As1 In2 P1 (space group P-4m2, no. 115), +2.4% [110]/[001] shear strain by PBEsol -> average nearest-neighbor distance ⟨dNN⟩ 2.566 Å, d_min(In–first shell) 2.552 Å, longest In–neighbour distance in the first coordination sphere 2.622 Å
Fe2 Ni1 (space group P-3m1, no. 164), (0001) plane strained biaxially by -2.4% by CHGNet 0.3.0 (machine-learned potential) -> total energy per atom referenced to zero strain 8.762 meV per atom, mean in-plane normal stress in the tension-positive convention -5.032 GPa
Ge1 Pd2 (space group P63/mmc, no. 194) by PBE -> D(E) averaged from about 0.2 eV below to about 0.2 eV above EF 0.555 states/eV per atom
Ba2 Ce1 Cr1 S6 (space group P4/mmm, no. 123) by PET-OMat-S (machine-learned potential) -> stiffness matrix element C44 14.47 GPa
C1 Li1 (space group Immm, no. 71), (001) plane strained biaxially by +3% by PBEsol (remark: without LO-TO splitting) -> maximum zone-center phonon frequency (no LO-TO splitting) 1867 cm⁻¹; vs measured: unstrained C1 Li1 (Immm): highest zone-centre phonon 1872 cm⁻¹ (powder, Raman at room temperature)
Bi1 In1 Ni4 (space group P-6m2, no. 187) by PBEsol -> V/N 14.1 Å³ per atom
BaPbHf2O6 (space group P4/mmm), -2.4% biaxial strain in the (001) plane, other dimensions held by HSE06@PBE -> theoretical bandgap energy 4.67 eV
Al1 As1 B2 Sb2 (space group P3m1, no. 156) by HSE06 -> theoretical lowest direct band-gap energy E_dir 2.029 eV
Li1 Mn2 Na1 O4 (space group Pmm2, no. 25) by PBEsol -> E_form -1.78 eV/atom
La2 Mo1 N2 O2 (space group P-6m2, no. 187) by PBE -> magnetization M 0.16 μB/atom
S3 Se4 Sn4 Te1 (space group P3m1, no. 156) by r2SCAN+D3(BJ) -> E_form -0.42 eV/atom
FeNbSe4 (space group Cm), -0.5% biaxial strain in the (100) plane by PBE+rVV10L -> DOS(EF) 0.335 states/eV per atom
Al2 Ga3 In1 N6 (space group P-4m2, no. 115), -2.25% biaxial (110) strain at constant perpendicular cell length by PET-OMat-S (machine-learned potential) -> total energy per atom referenced to zero strain 14.80 meV per atom, mean in-plane normal stress in the tension-positive convention -9.207 GPa
I3 Pb1 Tl1 (space group Cmcm, no. 63) by PBEsol -> one-third of the trace of the high-frequency dielectric tensor 7.110, isotropically averaged refractive index n(λ → ∞) 2.667
Br1 I7 Pb2 Sn2, atomically thin sheet, +2% equibiaxial in-plane strain by r²SCAN -> total energy per atom referenced to zero strain 2.964 meV per atom, mean normal membrane stress (tension positive) 0.388 N/m
Al4 As1 Ga4 N7 (space group Pm, no. 6), uniaxial strain ε = -0.8% along [100] by PET-OMat-S (machine-learned potential) -> total energy per atom referenced to zero strain 0.605 meV per atom, tension-positive uniaxial stress -1.945 GPa
Ag1 Mo6 Pt1 (space group Pm-3, no. 200) by r²SCAN (remark: doubtful: it includes the strain energy of another functional's geometry) -> E_form 0.15 eV/atom
Co1 Fe1 Ni1 (space group P3m1, no. 156) by MACE-MPA-0 (machine-learned potential) -> stiffness matrix element C44 60.49 GPa, polycrystalline Poisson's ratio ν (Hill average) 0.322, longitudinal acoustic velocity (polycrystalline average) 5.429 km s⁻¹, S-wave velocity of the polycrystalline material 2.781 km s⁻¹, Debye temperature derived from elastic moduli 413.1 K; vs measured: Co1 Fe1 Ni1 (Fm-3m): Poisson's ratio 0.35 (polycrystal)
Pd (space group Fm-3m) by r2SCAN+rVV10 -> D(E) averaged from about 0.2 eV below to about 0.2 eV above EF 2.034 states/eV per atom, average electron speed at the Fermi level 2.960 10⁵ m/s
Al1 As2 Gd1 O6 (space group R3, no. 146), pressurized to 7.5 GPa by PBEsol -> V/N 12.0 Å³ per atom
Ga1 In1 Se2, atomically thin sheet, +2% uniaxial strain along the shortest lattice vector, other dimensions fixed by HSE06@PBE -> theoretical lowest direct band-gap energy E_dir 2.329 eV
Al6 O12 Sr1 Zr1 (space group C2, no. 5), (100) plane strained biaxially by -3% by PBE -> V/N 12.0 Å³ per atom
zinc blende SiC, uniaxial strain ε = +2.4% along [001] by MACE-MPA-0 (machine-learned potential) -> total energy per atom referenced to zero strain 4.656 meV per atom, tension-positive uniaxial stress 6.008 GPa
Cd1 Mg1 O6 Sn2 (space group R3, no. 146), (10-10) plane strained biaxially by +1.5% by SevenNet-0 (machine-learned potential) -> total energy per atom referenced to zero strain 3.435 meV per atom, mean in-plane normal stress in the tension-positive convention 2.868 GPa
Hf1 O8 Ti1 Zr2 (space group C222, no. 21) by PBEsol -> lattice parameter a 5.557 Å, b-axis length 10.39 Å, c-axis lattice parameter 5.563 Å, density ρ 5.552 g/cc, average nearest-neighbor distance ⟨dNN⟩ 2.005 Å, d_min(Hf–first shell) 2.066 Å
As1 P1 Zn3 (space group Cmme, no. 67) by PBE -> lattice parameter a 8.014 Å, b-axis length 8.398 Å, c-axis lattice parameter 5.897 Å, density ρ 5.054 g/cc, average nearest-neighbor distance ⟨dNN⟩ 2.492 Å
Bi2 Li1 O6 Rb1 (space group R3, no. 146) by r²SCAN (remark: doubtful: it includes the strain energy of another functional's geometry) -> E_form -1.20 eV/atom
wurtzite AlAs (space group P63mc, no. 186), uniaxial strain ε = +0.75% along [1-100] by LDA -> theoretical lowest direct band-gap energy E_dir 1.652 eV; vs measured: unstrained AlAs (F-43m): smallest direct gap 3.02 eV (at room temperature)
Al5 As1 P4 (space group I-4, no. 82), uniaxial strain ε = +1.2% along [001] by PBE+D3(BJ) -> V/N 20.8 Å³ per atom
Ga4 In4 S3 Se5 (space group P3m1, no. 156), +2.25% [1-100]/[0001] shear strain by RPBE+D3 -> theoretical lowest direct band-gap energy E_dir 0.687 eV
H6 Li2 O10 S1 Se1 (space group P1, no. 1) by MACE-MPA-0 (machine-learned potential) -> lowest ω_opt(Γ) (< 0 if imaginary) 61.58 cm⁻¹
Au2 In3 Pd1 (space group P3m1, no. 156) by PBEsol -> V/N 20.9 Å³ per atom